First-principles data

compound & space group & system & observed & theory & result \\
\hline
Ge2SeBr2 & Pmn21 & - & - & r2SCAN+rVV10 & holes' distance to the next band at their edge 0.90 eV; electrons' least distance to the next band, among the states near their edge 0.00 eV; holes' least distance to the next band, among the states near their edge 0.65 eV; distance from the electrons' edge to the other spin's 0.00 eV; distance from the holes' edge to the other spin's 0.00 eV; mean hole mass within the layers 0.28 mₑ \\
trigonal Pb$_2$BO$_3$Br & P321, no. 150 & - & - & r2SCAN+rVV10 & net magnetic moment 0.00 μB/atom \\
1T-GeS2 & P-3m1 & - & - & r2SCAN+D4 & density-of-states mass of the electrons 1.69 mₑ; electrons' least distance to the next band, among the states near their edge 4.14 eV; electron mass in the lightest direction 0.30 mₑ; electron mass in the heaviest direction 1.32 mₑ; electrons' distance to the next band at their edge 4.37 eV; density-of-states mass of the holes 3.65 mₑ \\
Cs$_4$ZnGe$_3$Cl$_{12}$ & Cm & - & - & r2SCAN+rVV10 & density 3.43 g/cm³; cohesive energy 3.29 eV/atom \\
TlAgCdSe2 & P3m1 & - & - & r2SCAN+rVV10 & lowest optical vibration at Γ 31 cm⁻¹; top vibration frequency 176 cm⁻¹ \\
orthorhombic SrHF & Pnma, no. 62 & start: r²SCAN & - & GW (G₀W₀@r2SCAN) & computed band gap 7.34 eV \\
orthorhombic ordered Hf$_{0.5}$Ti$_{0.5}$F$_4$ & Amm2, no. 38 & - & - & rev-vdW-DF2 & computed band gap 3.46 eV \\
kesterite ZnCu$_2$GeS$_4$ & I$\bar{4}$, no. 82 & temperature: 300 & - & Boltzmann equation in r2SCAN & mean lattice thermal conductivity in r2SCAN at 300 K 8.6 W/(m K); lattice thermal conductivity in its worst direction at 300 K by the Boltzmann equation in r2SCAN 8.51 W/(m K); ratio of the best direction's lattice thermal conductivity to the worst's at 300 K by the Boltzmann equation in r2SCAN 1.01; mean width of the phonons, as a share of their frequency, at 300 K by the Boltzmann equation in r2SCAN 2.9 %; share of the lattice thermal conductivity that is tunnelling between modes at 300 K by the Boltzmann equation in r2SCAN 2 % \\
Na2O & P63mc & - & Na2O (Fm-3m): density 2.36 g/cm³, cohesive energy 3.03 eV per atom (heats of formation) & r²SCAN & density 2.48 g/cm³; cohesive energy 2.97 eV/atom \\
orthorhombic CdIBr & Pmmn, no. 59 & - & - & r2SCAN+D4, averaged at 300 K & mean hole mass 1.38 mₑ \\
Pt4PbSb7 & R3 & - & - & r²SCAN & volume 23.3 Å³/atom \\
cubic BiNiLa & F$\bar{4}$3m, no. 216 & - & - & r2SCAN+rVV10 & net magnetic moment 0.00 μB/atom \\
CsNaSb2S4 & P2/c & - & - & r2SCAN+rVV10 & volume 29.3 Å³/atom \\
LiSr2NH2 & Pnma & - & - & r2SCAN+rVV10 & volume 16.5 Å³/atom \\
YbCu & Cmcm & - & YbCu (Pnma): volume 23.26 Å³/atom (diffraction) & r²SCAN & volume 21.5 Å³/atom \\
monoclinic Tl$_2$Ge$_2$Se$_5$ & C2/c, no. 15 & temperature: 300, mass of: Tl, mass: 132.9 & - & Boltzmann equation in r2SCAN+rVV10, with Tl's mass set to 132.9 & mean lattice thermal conductivity at 300 K by the Boltzmann equation in r2SCAN, with one element's mass changed 0.33 W/(m K); lattice thermal conductivity in its best direction at 300 K by the Boltzmann equation in r2SCAN, with one element's mass changed 0.37 W/(m K); lattice thermal conductivity in its worst direction at 300 K by the Boltzmann equation in r2SCAN, with one element's mass changed 0.29 W/(m K); ratio of the best direction's lattice thermal conductivity to the worst's at 300 K by the Boltzmann equation in r2SCAN, with one element's mass changed 1.27; mean lattice thermal conductivity with one isotope of each element at 300 K by the Boltzmann equation in r2SCAN, with one element's mass changed 0.33 W/(m K); mean width of the phonons, as a share of their frequency, at 300 K by the Boltzmann equation in r2SCAN, with one element's mass changed 3.8 % \\
YSCl & Pmmn & - & - & r2SCAN+rVV10 & binding energy of the lowest exciton with the ions' screening 0.1476 eV; radius of the lowest exciton with the ions' screening 6.7 Å; share by which the ions weaken the lowest exciton's binding 47 %; phonon energy under which nine tenths of the ions' screening lies 46 meV \\
tetragonal PbTl$_2$SiTe$_4$ & I$\bar{4}$2m, no. 121 & - & - & r2SCAN+rVV10 & lowest optical vibration 11 cm⁻¹; highest vibration at Γ, with the longitudinal shift 337 cm⁻¹ \\
tetragonal AlCuBr$_4$ & P$\bar{4}$2c, no. 112 & - & optical gap 4.39 eV (powder, diffuse reflectance onset) & HSE & computed band gap 3.95 eV \\
monoclinic LiGe$_2$O$_6$H$_3$ & Cm, no. 8 & - & - & r2SCAN+rVV10 & net magnetic moment 0.00 μB/atom \\
hexagonal SnCuTh & P$\bar{6}$m2, no. 187 & - & - & GGA-PBEsol & net magnetic moment 0.00 μB/atom \\
rhombohedral TaCuCl$_6$ & R3, no. 146 & - & - & r2SCAN, of the electrons alone, at long wavelengths & refractive index 2.258; birefringence 0.630 \\
trigonal K$_3$B$_2$H$_8$Cl & P$\bar{3}$m1, no. 164 & - & - & r2SCAN+rVV10 & net magnetic moment 0.00 μB/atom \\
KPd3As4 & P6/mmm & - & - & r²SCAN & density 5.30 g/cm³; cohesive energy 3.35 eV/atom; states at Fermi level 0.40 per eV per atom \\